DFT results

At the PET-OMAD-S (machine-learned potential) level, As5Ga3In4Sb2 (R3m) shows a compression modulus of 53 GPa.
At the mBEEF level, Co2Ge2La (I4/mmm) (remark: doubtful: it includes the strain energy of another functional's geometry) shows an E_form of -0.61 eV/atom.
When CuSbS2 (Pnma) is measured, the optical gap is 1.5 eV (surface oxidised to antimony oxide, optical measurements). According to DFT (PBEsol), chalcostibite copper antimony disulfide (+1.2% equibiaxial strain in (100)) has a calculated energy band gap of 0.71 eV.
According to r2SCAN meta-GGA, ordered Mg0.5Cd0.25Zn0.25O (I-42m) has a hole effective mass (harmonic mean over directions) of 0.847 m0.
At the r2SCAN meta-GGA level, HSY (P63/mmc) (remark: without LO-TO splitting) shows a highest optical phonon frequency at Γ of 1193 cm⁻¹.
At the r²SCAN+D3(BJ)-ATM level, ordered Sr0.5Ca0.5YAu2Zn2 (C2/m) shows a volume of 21.9 Å3/atom.
According to GFN1-xTB (tight binding), Al3As6Ga4P (R3m) has a volume of 22.8 Å3/atom.
According to SevenNet-0+D3(BJ) (machine-learned potential), Sb2S2Se (R-3m) has a volume of 24.2 Å3/atom.
At the HSE06 hybrid DFT level, GaNTi2 (R-3m) shows a volume of 12.8 Å3/atom.
At the PET-OMAD-S (machine-learned potential) level, beta-NaFeO2-type magnesium silicon nitride (under biaxial strain of +1.6% in the (001) plane, other dimensions fixed) shows a strain energy of 7.222 meV/atom and a mean in-plane stress (negative in compression) of 6.556 GPa.
At the HSEsol level, Al3PdSi2Y3 (P-62m) shows a volume of 18.9 Å3/atom.
According to HSE06 hybrid DFT, CdAlAsO (Pca21) has a ρ_calc of 5.051 g/cm3, a mean NN distance of 2.069 Å, a cell parameter a of 6.610 Å, a lattice parameter b of 7.211 Å, a c-axis lattice parameter of 6.354 Å and an average nearest-neighbor distance around Cd (CN = 3) of 2.309 Å.
According to MACE-MPA-0 (machine-learned potential), CoIn5Lu (P4/mmm) (remark: without LO-TO splitting) has a highest optical phonon frequency at Γ of 171 cm⁻¹.
At the PET-OMat-S (machine-learned potential) level, ScTe2Tl (R3m) (remark: without LO-TO splitting) shows a highest optical phonon frequency at Γ of 224 cm⁻¹.
According to DFT (PBEsol), Be4O3S (Amm2) (+1% equibiaxial strain in (001)) has a lowest q = 0 optical phonon frequency ν_opt (minus sign if imaginary) of 135.5 cm⁻¹, a direction-averaged optical dielectric constant of 3.925 and an isotropically averaged refractive index n(λ → ∞) of 1.981.
At the HSE06 hybrid DFT level, AlPSi (R3m) shows a calculated energy band gap of 1.81 eV.
At the DFT (PBEsol) level, ordered Cs2Mo0.5W0.5O2S2 (C2) (remark: doubtful) shows a hole effective mass (harmonic mean over directions) of 2.670 m0.
At the HSE06 hybrid DFT level, Ge9PbSi2 (P3m1) shows a D(E) averaged from about 0.4 eV below to about 0.4 eV above EF of 0.098 states/eV per atom.
At the DFT (PBEsol) level, yttrium niobate (P2/c) shows a transverse elastic wave velocity in the polycrystal of 3.505 km/s and an elastic Debye temperature θD of 509.6 K.
In experiments on GaHO2 (Pnma), the band gap is 4.9 eV (nanostructure, UV-vis absorption). At the HSE06 hybrid DFT level, GaHO2 (R3m) shows a calculated energy band gap of 5.62 eV.
At the r2SCAN meta-GGA level, Ag3Al2Au3GaY3 (Imm2) (+1.2% uniaxial strain parallel to [001]) shows a D(E) averaged from about 0.4 eV below to about 0.4 eV above EF of 0.352 states/eV per atom, a strain energy of 0.449 meV/atom and a σ (uniaxial, tension positive) of 0.567 GPa.
At the PET-OMat-S (machine-learned potential) level, NiPTi (P63/mmc) shows a compression modulus of 171 GPa.
According to DFT (PBEsol), FrLi3S2 (P-3m1) (-2% equibiaxial strain in (10-10)) has a lowest q = 0 optical phonon frequency ν_opt (minus sign if imaginary) of -79.96 cm⁻¹, a direction-averaged optical dielectric constant of 3.134 and an isotropically averaged refractive index n(λ → ∞) of 1.770.
At the r2SCAN meta-GGA level, Al2B2InN5 (Imm2) (remark: doubtful) shows a hole effective mass (harmonic mean over directions) of 0.770 m0.